First-principles data

BiPbPtO$_{6}$ (P312, #149) by hybrid DFT (HSE06) -> cell volume per atom 13.7 A^3/atom
La3AuGa2 (P4/mmm) by r²SCAN+D3(BJ)-ATM -> cell volume per atom 26.5 A^3/atom
ZnCuTiMg (F$\bar{4}$3m, #216), pressurized to 5 GPa by DFT (r2SCAN) -> cell volume per atom 14.4 A^3/atom
rocksalt SnTe (Fm$\bar{3}$m, #225), ε_[001] = -0.75%, uniaxial by PET-MAD-S 1.6 (machine-learned potential) -> cell volume per atom 32.4 A^3/atom [lab value: unstrained SnTe (Fm-3m): volume = 31.45 Å³/atom (diffraction)]
BiIn$_{2}$Sb (P4mm, #99) by HSEsol -> cell volume per atom 28.6 A^3/atom
skutterudite CoSb$_{3}$, pressurized to 1.5 GPa by DFT-PBEsol -> cell volume per atom 22.3 A^3/atom [lab value: CoSb3 (Im-3) at ambient pressure: volume = 23.05 Å³/atom (diffraction)]
PbCd$_{2}$S$_{3}$ (P6$_{3}$mc, #186) by PET-OMat-S (machine-learned potential) -> cell volume per atom 29.2 A^3/atom
CuSrO$_{6}$I (P312, #149), ε_[1$\bar{1}$00] = +0.75%, uniaxial by SevenNet-0+D3(BJ) (machine-learned potential) -> cell volume per atom 13.8 A^3/atom
Nb8Ag (I4/mmm) by hybrid DFT (HSE06) -> cell volume per atom 17.8 A^3/atom
BaSr2Y (P4/mmm) by DFT (r2SCAN) -> cell volume per atom 50.2 A^3/atom
CuIr$_{2}$Y$_{2}$ (Immm, #71) by DFT (LDA) -> cell volume per atom 18.6 A^3/atom
LaSr$_{2}$NaSe$_{4}$ (P2/m, #10) by DFT-PBEsol -> cell volume per atom 28.6 A^3/atom
RuZnGa2 (P4/mmm) by PET-OMAD-S (machine-learned potential) (remark: doubtful: it relaxed to a cell whose proportions differ from the given one's by over 8%) -> cell volume per atom 13.7 A^3/atom
BiNi$_{6}$V (P4/mmm, #123), biaxially strained by -3% in the (001) plane by DFT-PBEsol -> cell volume per atom 11.8 A^3/atom
ordered Hg$_{0.5}$Mg$_{0.5}$Se (Pmc2$_{1}$, #26), biaxially strained by +1.2% in the (001) plane by DFT (r2SCAN) -> cell volume per atom 28.2 A^3/atom
SnPb$_{3}$Se$_{4}$ (R$\bar{3}$m, #166), biaxially strained by -3% in the (0001) plane by HISS -> cell volume per atom 27.7 A^3/atom
PdK$_{2}$Cl$_{3}$Br (Amm2, #38) by PET-OMat-S (machine-learned potential) -> cell volume per atom 32.1 A^3/atom
Zr2AuC (R-3m) by r²SCAN+SOC -> cell volume per atom 17.0 A^3/atom
Zn6SeSTe4 (I222, No. 23), ε_biax = -0.8% in the (010) plane by PET-OMat-S+D3(BJ) (machine-learned potential) -> cell volume per atom 22.9 A^3/atom
GaAlTe$_{5}$ (I$\bar{4}$, #82) by DFT (r2SCAN) -> cell volume per atom 33.0 A^3/atom
In$_{4}$NP$_{2}$As (Amm2, #38) by DFT-PBEsol -> cell volume per atom 23.3 A^3/atom
Ba$_{3}$As$_{2}$ (P$\bar{3}$m1, #164) by MACE-MPA-0 (machine-learned potential) (remark: doubtful: it relaxed to a cell whose proportions differ from the given one's by over 8%) -> cell volume per atom 39.4 A^3/atom
InSc$_{2}$N$_{3}$ (P$\bar{3}$m1, #164), ε_[0001] = +1%, uniaxial by DFT-PBEsol -> cell volume per atom 11.7 A^3/atom
MoTa2W3 (Cmm2) by hybrid DFT (HSE06) -> cell volume per atom 16.4 A^3/atom
TiIn$_{2}$CaO$_{6}$ (R3, #146) by MS-PBEl -> cell volume per atom 12.9 A^3/atom
Al$_{3}$PAs$_{2}$ (P3m1, #156), biaxially strained by +0.8% in the (0001) plane by DFT (r2SCAN) -> cell volume per atom 22.3 A^3/atom
In$_{2}$MgSe$_{4}$ (P$\bar{4}$2m, #111) by DFT (LDA) -> cell volume per atom 26.6 A^3/atom
gahnite (Al$_{2}$ZnO$_{4}$), ε_[111] = -1.5%, uniaxial by r²SCAN+D3(BJ) -> cell volume per atom 9.3 A^3/atom [lab value: unstrained Al2ZnO4 (Fd-3m): volume = 9.44 Å³/atom (diffraction)]
SiGeC$_{3}$ (Cm, #8) by HSE12 -> cell volume per atom 10.2 A^3/atom
Hf2Sn (Fmmm) by TM -> cell volume per atom 21.2 A^3/atom
InLa$_{2}$SrN (P4/mmm, #123) by DFT (r2SCAN) -> cell volume per atom 27.7 A^3/atom
ordered MgPbSe$_{1.5}$Te$_{0.5}$ (Cm, #8) by DFT-PBEsol -> cell volume per atom 25.9 A^3/atom